We ran revTPSS on Cu₂O(SO₄) in C2/m and found that its unit cell dimension a is 9.437 Å, its lattice parameter b is 6.339 Å, its c lattice constant is 7.778 Å and its angle β between lattice vectors a and c is 123.13 deg. As measured, Cu2O(SO4) (C2/m) has a = 9.37, b = 6.319, c = 7.639 Å (on the paper's own axes). We ran DFT-PBEsol on orthorhombic ZnSb in Pbca and found that its unit cell dimension a is 6.153 Å, its lattice parameter b is 7.671 Å and its c lattice constant is 8.056 Å. In experiments on it, a = 6.205, b = 7.746, c = 8.103 Å (orthorhombic ZnSb, 300 K, powder XRD, on the paper's own axes). When Cs₂SnI₆ in Fm3̄m is calculated with SCAN, the unit cell dimension a is 11.775 Å. Experimentally, Cs2SnI6 (Fm-3m) has a = 11.642 Å (cubic K2PtCl6 type, 300 K, powder XRD). When Ba₂SmInTe₅ in Cmc2₁ is calculated with DFT-PBEsol, the unit cell dimension a is 4.537 Å, the lattice parameter b is 20.100 Å and the c lattice constant is 13.940 Å. In the lab, Ba2SmInTe5 (Cmc21) shows a = 4.535, b = 20.151, c = 14.086 Å (153 K, diffraction, on the paper's own axes). We ran DFT (LDA) on Fe3Al2Si4 in Cmcm and found that its unit cell dimension a is 3.599 Å, its lattice parameter b is 12.006 Å and its c lattice constant is 9.899 Å. Measurements on it find a = 3.669, b = 12.385, c = 10.147 Å (293 K, diffraction, on the paper's own axes). When Cu3Au-type ScPt₃ is calculated with MS2, the unit cell dimension a is 3.951 Å. Measurements on it find a = 3.958 Å (ordered Cu3Au type). When xenotime YPO₄ in I4₁/amd is calculated with revPBE, the unit cell dimension a is 7.045 Å and the c lattice constant is 6.074 Å. When it is measured, a = 6.885, c = 5.982 Å. When AgVO₂(IO₃)₂ in Pccn is calculated with DFT-r2SCAN, the unit cell dimension a is 10.695 Å, the lattice parameter b is 17.814 Å and the c lattice constant is 14.133 Å. When hessite (Ag₂Te) is calculated with RPBE, the unit cell dimension a is 8.145 Å, the lattice parameter b is 4.622 Å, the c lattice constant is 9.246 Å and the angle β between lattice vectors a and c is 121.58 deg. As measured, it has a = 8.162, b = 4.467, c = 8.973 Å (monoclinic beta phase, P21/c setting, on the paper's own axes). When LiSn2As2 in R-3m is calculated with optB86b-vdW, the unit cell dimension a is 4.013 Å and the c lattice constant is 25.257 Å. When LiBa₄Ga₅Se₁₂ in P4̄2₁c is calculated with LAK, the unit cell dimension a is 13.899 Å and the c lattice constant is 6.645 Å. Experiment gives it a = 13.591, c = 6.515 Å (93 K, diffraction). When tistarite (Ti₂O₃) is calculated with DFT-HSE06, the unit cell dimension a is 5.191 Å and the c lattice constant is 13.539 Å. In experiments on it, a = 5.16, c = 13.57 Å. When skutterudite CoAs₃ is calculated with rVV10, the unit cell dimension a is 8.367 Å. In the lab, CoAs3 (Im-3) shows a = 8.204 Å (skutterudite, 298 K, powder X-ray diffraction). When rock-salt NaBr in Fm3̄m is calculated with PBE0, the unit cell dimension a is 5.989 Å. When NaBr (Fm-3m) is measured, a = 5.973 Å (rock salt). When LaNiC₂ in Amm2 is calculated with DFT (LDA), the unit cell dimension a is 3.929 Å, the lattice parameter b is 4.491 Å and the c lattice constant is 5.972 Å. As measured, LaNiC2 (Amm2) has a = 3.96, b = 4.564, c = 6.203 Å (orthorhombic Amm2, powder XRD, on the paper's own axes). When BaGa₄Se₇ in Pc is calculated with rVV10, the unit cell dimension a is 7.775 Å, the lattice parameter b is 6.637 Å, the c lattice constant is 14.932 Å and the angle β between lattice vectors a and c is 121.15 deg. In the lab, it shows a = 7.625, b = 6.511, c = 14.702 Å (X-ray diffraction, on the paper's own axes). We ran r2SCANh on pyrite-type OsSe₂ and found that its unit cell dimension a is 5.954 Å. Experiment gives it a = 5.945 Å (pyrite type). When LaCuOSe in P4/nmm is calculated with DFT-PBEsol, the unit cell dimension a is 4.017 Å. As measured, it has a = 4.067, c = 8.801 Å. When wurtzite BeO in P63mc is calculated with rVV10, the unit cell dimension a is 2.720 Å and the c lattice constant is 4.421 Å. In the lab, it shows a = 2.698 Å. When Pb₂VO₂(SeO₃)₂Cl in P2₁ is calculated with RPBE (remark: it relaxed far from the starting structure), the unit cell dimension a is 9.169 Å, the lattice parameter b is 5.484 Å, the c lattice constant is 12.167 Å and the angle β between lattice vectors a and c is 115.29 deg. Experiment gives it a = 8.333, b = 5.317, c = 10.71 Å (single crystal, 293 K, single-crystal X-ray diffraction, on the paper's own axes). We ran revPBE+D3 on 1T-TiTe₂ in P3̄m1 and found that its unit cell dimension a is 3.658 Å and its c lattice constant is 6.269 Å. Experiment gives it a = 3.76, c = 6.52 Å (CdI2 type). When O'3-NaNiO2 in C2/m is calculated with MS2, the unit cell dimension a is 5.329 Å, the lattice parameter b is 2.816 Å, the c lattice constant is 5.560 Å and the angle β between lattice vectors a and c is 110.86 deg. Experiment gives it a = 5.321, b = 2.844, c = 5.582 Å (powder diffraction, on the paper's own axes). When yellow InCl is calculated with MS2, the unit cell dimension a is 12.194 Å. Measurements on it find a = 12.373 Å (β (yellow, cubic)). When ZrCl₄ in P2/c is calculated with revTPSS (remark: it relaxed far from the starting structure), the unit cell dimension a is 7.576 Å, the lattice parameter b is 8.982 Å, the c lattice constant is 6.305 Å and the angle β between lattice vectors a and c is 105.08 deg. Experiment gives it a = 6.361, b = 7.407, c = 6.256 Å (X-ray diffraction, on the paper's own axes). We ran HSEsol on half-Heusler ZrNiSn in F4̄3m and found that its unit cell dimension a is 6.044 Å. In the lab, ZrNiSn (F-43m) shows a = 6.108 Å (laboratory powder XRD). When orthorhombic SrPbO3 in Pnma is calculated with DFT-PBE, the unit cell dimension a is 6.100 Å, the lattice parameter b is 8.462 Å and the c lattice constant is 5.944 Å. As measured, it has a = 5.955 Å (298 K, powder XRD, on the paper's own axes). We ran revTPSS on α-Dy₂S₃ and found that its unit cell dimension a is 7.258 Å, its lattice parameter b is 3.871 Å and its c lattice constant is 15.125 Å. In experiments on Dy2S3 (Pnma), a = 7.282, b = 3.878, c = 15.14 Å (295 K, powder X-ray diffraction, on the paper's own axes). We ran B3LYP on D019 LaAl₃ and found that its unit cell dimension a is 6.731 Å and its c lattice constant is 4.725 Å. Experimentally, it has a = 6.667, c = 4.616 Å (hexagonal, precipitate in Ti alloy). When C15 CaAl₂ is calculated with r2SCAN+D3, the unit cell dimension a is 7.932 Å. Measurements on CaAl2 (Fd-3m) find a = 8.02 Å (C15 Laves). We ran PBE+D3 on CaCu5-type LaNi₅ and found that its unit cell dimension a is 4.936 Å and its c lattice constant is 3.942 Å. Measurements on it find a = 5.02, c = 3.988 Å (CaCu5 type). We ran revPBE+D3 on Co₂VGa in Fm3̄m and found that its unit cell dimension a is 5.672 Å. In experiments on it, a = 5.783 Å (L2_1 cubic full Heusler, 300 K, powder XRD). When orthorhombic BeSiN₂ in Pna2₁ is calculated with BEEF-vdW, the unit cell dimension a is 4.998 Å, the lattice parameter b is 5.777 Å and the c lattice constant is 4.703 Å. In the lab, it shows a = 2.869, c = 4.668 Å (mean value; basic cell, superstructure ignored, on the paper's own axes).